DFT results

At the rev-vdW-DF2 level, Sr (C2/m) shows a volume of 55.1 Å³ per atom. When Sr (Fm-3m) is measured, the volume is 56.32 Å³/atom (diffraction).